Simulation summary

Zr2N2S (space group P63/mmc) by PET-MAD-S 1.6 (machine-learned potential) → formation energy -2.02 eV/atom
orthorhombic TaNbO5 (space group Pmc2_1), -4.5% axial strain in the [100] direction by DFT-PBE → effective mass of electrons 0.63 m0
monoclinic YLuTa2O8 (space group P2) by DFT-PBE → calculated band gap 4.20 eV
rock-salt silver bromide by DFT-r2SCAN (remark: without LO-TO splitting) → maximum zone-center phonon frequency (no LO-TO splitting) 83 cm^-1 [experimental value: highest zone-centre phonon = 79 cm⁻¹ (290 K, far-infrared reflection)]
anatase TiO2 (space group I41/amd), -0.8% biaxial strain in the (100) plane by LDA+U → orientationally averaged effective hole mass (harmonic average) 1.436 m0 [experimental value: unstrained TiO2 (anatase, I41/amd): hole mass = 0.8 m_e]
trigonal Ag2CuAl (space group P3m1), +1.6% axial strain in the [11-20] direction by DFT-PBEsol → lattice parameter a 2.826 Å, unit-cell parameter c 8.640 Å, crystallographic density D_x 8.415 g cm⁻³, mean nearest-neighbor separation 2.618 Å, shortest Cu nearest-neighbour distance 2.518 Å, maximum first-shell bond length around copper 2.875 Å
hexagonal VMn2 (space group P6_3/mmc), keeping the TiMn2 lattice by DFT-PBEsol → mean nearest-neighbor separation 2.434 Å, ⟨d⟩ from the V site to its 16 NNs 2.776 Å
monoclinic GePb2O6 (space group C2) by DFT-PBEsol → calculated lowest direct bandgap 0.362 eV